Simulation summary

Calculations on Hf$_2$S$_3$Se (Pm) ((100) in-plane biaxial strain of -2.25%, no out-of-plane cell relaxation) with r²SCAN+D3(BJ) yield a calculated smallest direct gap of 0.995 eV.
With PBEsol, we obtain for LiHfIrGe (F-43m) a calculated smallest direct gap of 1.535 eV.
Calculations on HfTiSe4 (P2/m) (+2% biaxial strain in the (100) plane, other dimensions held) with HSE06+D3(BJ) yield a calculated smallest direct gap of 0.467 eV, an energy relative to the unstrained cell of 8.691 meV/atom and a mean in-plane stress, positive in tension of 3.034 GPa.
With HSE06+D3(BJ), we obtain for SeO2 (P42/mbc) (-2% biaxial strain in the (001) plane) a calculated smallest direct gap of 5.389 eV, an energy relative to the unstrained cell of 2.423 meV/atom and a mean in-plane stress, positive in tension of -1.454 GPa.
Calculations on Te$_2$Se (P6$_3$mc) (uniaxial strain ε = +2% along [1$\bar{1}$00]) with rVV10 (remark: doubtful: the gap is so narrow that the bands may be crossed or inverted) yield a calculated smallest direct gap of 0.339 eV.
Calculations on SnBrI$_3$ (P2$_1$) with rVV10 yield a calculated smallest direct gap of 1.412 eV.
Calculations on Al2PBi (I-42d) (+3% uniaxial strain along [001], other dimensions held) with PBEsol yield a calculated smallest direct gap of 0.966 eV.
Calculations on Al$_2$CO (aluminum monoxycarbide) (P$\bar{4}$m2) (+1% biaxial strain parallel to (001)) with RS-DDH yield a calculated smallest direct gap of 2.693 eV.
With DD-RSH-CAM, we obtain for ZnCu$_2$I$_4$ (I$\bar{4}$2m) (uniaxial strain ε = +2% along [100]) a calculated smallest direct gap of 4.173 eV. As measured, ZnCu2I4 (I-42m) has a band gap of 3.1 eV (film, optical absorption).
With PBE0, we obtain for Cd$_2$MgSSe$_2$ (P3m1) a calculated smallest direct gap of 2.440 eV.
With HSE06, we obtain for CdCN$_2$ (cadmium cyanamide) (R$\bar{3}$m) (applied [11$\bar{2}$0]–[1$\bar{1}$00] shear of +3.6%) a calculated smallest direct gap of 3.634 eV, an energy relative to the unstrained cell of 1.582 meV/atom and a shear stress of 1.056 GPa.
With r²SCANh, we obtain for Cs2NaInBr4 (P2/m) (on the lattice of Cs2NaInI4) a calculated smallest direct gap of 4.142 eV.